Simulation summary

According to PBEsol+SOC, hexagonal ReB2 [P63/mmc] (+1% uniaxial strain along [1-100]) has a density of states within about 0.2 eV of the Fermi level of 0.218 states/eV per atom.
At the r2SCAN+SOC level, rock-salt scandium monophosphide shows a volume of 19 Å³/atom. Measurements on it find a volume of 18.74 Å³/atom (diffraction).
At the DFT (PBE) level, tetragonal HfCo$_{4}$Al$_{8}$ [I4/mmm] shows a formation energy of -0.5 eV/atom.
At the r2SCAN meta-GGA level, Heusler FeCo2Ge [Fm-3m] shows a formation energy of -0.2 eV/atom. When it is measured, the formation enthalpy is -46 kJ/mol, or -0.12 eV per atom (give or take 0.022, at 298 K, by direct synthesis calorimetry).
According to DFT-LDA, high quartz (silicon(IV) oxide) ((11-20) biaxial strain, ε = +1%) has an electron effective mass of 0.53 m_e. In the lab, SiO2 (amorphous) shows an electron mass of 0.5 m_e (film, tunnelling effective mass, thermally grown thin oxide, Fowler-Nordheim tunnelling).
At the DFT (PBEsol) level, a two-dimensional (2D) nanosheet of lead monoselenide shows an electron affinity of 3.3 eV.
According to revPBE, ilmenite-type lithium metatantalate has a volume of 12 Å³/atom. In the lab, LiTaO3 (R3c) shows a volume of 10.56 Å³/atom (diffraction).
At the DFT (PBE) level, rhombohedral SrLi$_{4}$CTe [R3m] (at 6 gigapascals) shows a lattice constant a of 4.068 Å, a lattice constant c of 23.06 Å, a density of 3.842 g/cm³, a mean distance to the nearest neighbour of 2.360 Å, a shortest distance from Sr to its first shell of neighbours of 2.641 Å and a longest distance from Sr to its first shell of neighbours of 3.304 Å.
At the GLLB-SC level, CuPt-ordered Ga$_{0.5}$Al$_{0.5}$As shows a theoretical smallest direct gap of 1.283 eV.
According to DFT (PBE), monoclinic MoTaAs$_{3}$ [C2/m] (uniaxial [100] strain of -0.5%) has a volume of 18 Å³/atom.
According to r2SCAN meta-GGA, cubic Hf$_{3}$NbC$_{4}$ [Pm-3m] has a bulk modulus of 263 GPa.
At the TPSS level, cubic manganese monotelluride [Fm-3m] (FM spin arrangement) (remark: doubtful: it includes the strain energy of another functional's geometry) shows a formation energy of 0.0 eV/atom. Measurements on MnTe (P63/mmc) find a formation enthalpy of -111.3 kJ/mol (powder, 298 K, calorimetry).
At the DFT (PBE) level, La2Ni7 [R-3m] (+1% biaxial strain in the (0001) plane) shows a density of states within about 0.4 eV of the Fermi level of 0.952 states/eV per atom.
At the PET-OMat-S (machine-learned potential) level, tetragonal WNi [P4/mmm] ((001) biaxial strain, ε = -2.4%) shows a lowest optical phonon at the zone centre (negative if imaginary) of 164.1 cm⁻¹.
According to DFT (PBEsol), orthorhombic In$_{2}$AlP$_{2}$Sb [Imm2] ((001) biaxial strain, ε = -3%) has a lattice constant a of 4.061 Å, a lattice constant b of 4.100 Å, a lattice constant c of 18.41 Å, a density of 4.769 g/cm³, a mean distance to the nearest neighbour of 2.499 Å and a shortest distance from Al to its first shell of neighbours of 2.404 Å.
At the SCAN level, hcp zinc metal [P6$_{3}$/mmc] (at 4 gigapascals) shows a density of states within about 0.2 eV of the Fermi level of 0.162 states/eV per atom and a mean Fermi velocity of 15.14 10⁵ m/s.
At the DFT-LDA level, tetragonal Fe$_{6}$PtNi [P4/mmm] (remark: doubtful: it includes the strain energy of another functional's geometry) shows a formation energy of 0.0 eV/atom.
At the rigid-ion Morse (force field) level, brookite TiO2 [Pbca] (-1.5% biaxial strain in the (001) plane) shows an energy relative to the unstrained cell of 6.084 meV/atom and a mean in-plane stress, positive in tension of -6.085 GPa.
At the DFT (PBE) level, rutile molybdenum(IV) oxide [P4$_{2}$/mnm] (uniaxial strain ∥ [110]: -3%, transverse dimensions constant) shows a magnetic moment of 0.7 μB/atom.
According to PET-MAD-S 1.6+D3(BJ) (machine-learned potential), AlBNSb [P-6m2] (remark: without LO-TO splitting) has a highest zone-center phonon of 952 cm-1.
At the DFT (PBE) level, orthorhombic W$_{2}$MoO$_{9}$ [Cmmm] ((001) biaxial strain, ε = +0.75%) shows an energy relative to the unstrained cell of 2.066 meV/atom and a mean in-plane stress, positive in tension of 3.200 GPa.
At the DFT-LDA level, CsCl-type TiCu shows a magnetic moment of 0.4 μB/atom.
According to DFT (PBEsol), monoclinic Fe$_{7}$Co$_{5}$Ni$_{2}$ [P2/m] ((001) biaxial strain, ε = +2%) has a longest distance from Co to its first shell of neighbours of 2.920 Å and a strain normal to the (001) plane of -2.094 %.
According to DFT (PBE), beta-copper monochloride (uniaxial [1-100] strain of +2%) has a lowest optical phonon at the zone centre (negative if imaginary) of 34.19 cm⁻¹.
At the DFT (PBEsol) level, Ag5NiSn2 [Pmm2] (+1% uniaxial strain along [100]) shows a density of states within about 0.2 eV of the Fermi level of 0.343 states/eV per atom.
According to DFT (PBEsol), L12 AlFe3 [Pm-3m] has a magnetic moment of 1.7 μB/atom. As measured, AlFe3 (Fm-3m) has a saturation moment per atom of 1.3 μB.
At the SevenNet-0 (machine-learned potential) level, tetragonal ordered GeS$_{0.6}$Te$_{0.4}$ [I4/mmm] (remark: without LO-TO splitting) shows a highest zone-center phonon of 195 cm-1.
At the DFT (PBEsol) level, TaNbW2 [C2/m] (C2/m order with 67% unlike pairs) shows a volume of 16 Å³/atom.
At the vdW-DF-cx level, dhcp gold (remark: doubtful: the k-mesh, or the interpolation on it, may be too coarse) shows a density of states within about 0.2 eV of the Fermi level of 0.294 states/eV per atom.
According to r2SCAN+D3(BJ), orthorhombic ordered Sn$_{0.25}$Ge$_{0.75}$O$_{2}$ [Cmmm] (uniaxial [001] strain of -3%) has a theoretical smallest direct gap of 2.283 eV.
At the DFT (PBEsol) level, tetragonal Li$_{2}$FeCoP$_{2}$ [P-4m2] ((001) biaxial strain, ε = +1%) (remark: doubtful: the average over energy may be far from the value at the Fermi level itself, and can even change the other way) shows a density of states within about 0.2 eV of the Fermi level of 0.245 states/eV per atom.
According to PET-OMAD-S (machine-learned potential), L12 NaPb$_{3}$ has a formation energy of -0.1 eV/atom.